chalcopyrite MgSiAs₂, -3% (110) biaxial strain by hybrid DFT (HSE06) -> calculated energy band gap 1.56 eV [measured: unstrained MgSiAs2 (I-42d): optical gap = 1.83 eV (at an unstated temperature)]
niobium selenide NbSe in P6₃/mmc by r2SCAN+SOC -> calculated energy band gap 0.00 eV
ZrCuAl₂ intermetallic in P4/mmm by OFR2 -> calculated energy band gap 0.00 eV
PtSn₂S₃Se₃ in Cm, +2% (001) biaxial strain, out-of-plane dimension fixed by DFT (r2SCAN) -> calculated energy band gap 1.16 eV
NiTeSe in P3m1 by DFT-PBEsol -> calculated energy band gap 0.00 eV
RbMgAsBr6 in P312 by GW (G0W0 from r2SCAN) -> calculated energy band gap 4.94 eV
cesium calcium iodide CsCaI₃ in Cmcm, lattice parameters set to CsPbI₃ values by RS-DDH -> calculated energy band gap 5.77 eV
yttrium gallium aluminum nitride YGaAl₂N₄ in P-42m, lattice parameters set to InGaAl₂N₄ values by AM05 -> calculated energy band gap 2.06 eV
CsLiCdO2 in P3m1 by DFT-PBEsol -> calculated energy band gap 1.40 eV
cesium gallium telluride CsGaTe₂ in C2/c by DD-r2SCANH -> calculated energy band gap 2.82 eV
BaHBrCl in Pm by hybrid DFT (HSE06) -> calculated energy band gap 6.33 eV
B1 AlN, under 10 GPa by hybrid DFT (HSE06) (remark: doubtful: the step to a band edge, which was taken from another method's bands, may not hold here) -> calculated energy band gap 6.62 eV [measured: AlN (2H, P63mc) at ambient pressure: band gap = 6.2 eV (direct)]